First-principles data

compound & symmetry & system & method & remark & result & observed \\
\hline
Y$_4$Al$_4$O$_{11}$ & P1 & (1-12) surface & r2SCAN meta-GGA & - & surface energy σ 1.53 J m-2 & - \\
Sr2MoO5 & P1 & - & HSE06 hybrid DFT & - & theoretical smallest direct band-gap energy E$_g$,dir 3.62 eV; ρ 4.39 g/cm^3; energy relative to competing phases 45 meV per atom & - \\
MnFeSi$_2$ & P2$_1$ & (001) surface & r2SCAN meta-GGA & - & surface energy σ 1.89 J m-2 & - \\
Nowotny–Juza lithium zinc phosphide & - & - & AFQMC on the volume (with the RPA's size correction) & - & auxiliary-field QMC bulk modulus B 71.5 GPa; V$_0$ (AFQMC) 15.61 Å³/atom; AFQMC volume correction 1.9 % & volume = 16.08 Å³/atom (diffraction) \\
Nd$_2$PdAu$_2$ & C2/m & - & r2SCAN meta-GGA & - & ρ 11.09 g/cm^3; energy relative to competing phases 0 meV per atom; DOS at the Fermi level 0.60 per eV per atom & - \\
orthorhombic perovskite barium plutonate & - & - & r2SCAN meta-GGA & the magnetic order is undecided & largest atomic magnetic moment 3.56 μB; μ_0M_s 0.55 T; magnetic energy difference ΔE = E$_{other}$ − E$_{FM}$ (lowest-energy other order) 0.0 meV per magnetic atom & - \\
Mg6VO8 & Fm-3m & - & HSE06 hybrid DFT & - & theoretical band gap 2.95 eV & - \\
Na$_2$CrF$_4$ & P2$_1$/c & - & HSE06 hybrid DFT & - & theoretical smallest direct band-gap energy E$_g$,dir 3.82 eV; ρ 3.16 g/cm^3; energy relative to competing phases 27 meV per atom & - \\
tetragonal iron hemiboride & - & (112) surface & r2SCAN meta-GGA & - & work function φ 4.02 eV & Fe2B (I4/mcm): work function = 3.3 eV \\
Ca6HfO8 & Fm-3m & - & r2SCAN+rVV10 & - & K$_0$ 112 GPa & - \\
CaSi$_2$O$_5$ & P-1 & - & r2SCAN meta-GGA & - & magnetic moment per atom 0.00 μB per atom & - \\
CuCrTeO$_6$ & P4$_2$nm & - & r2SCAN+U & not an altermagnet & current spin polarization along the optimal direction 0.00 %; largest altermagnetic band splitting 0.00 eV; mean altermagnetic band splitting 0.000 eV & - \\
Zn$_2$SiTe$_4$ & I-42m & - & r2SCAN+rVV10 & - & magnetic moment per atom 0.00 μB per atom & - \\
Zn$_2$TeSe & R3m & - & the RPA on a reaction (on r2SCAN's orbitals) & - & RPA energy release (−ΔE) for the O$_2$ uptake reaction 4.73 eV per molecule & - \\
TiIrGe & Ima2 & - & r2SCAN meta-GGA & - & ρ 11.47 g/cm^3; energy relative to competing phases 7 meV per atom; atomization energy per atom 6.00 eV/atom; DOS at the Fermi level 0.67 per eV per atom & - \\
Ba$_2$NBr & R-3m & - & HSE06 hybrid DFT & - & theoretical band gap 1.96 eV & - \\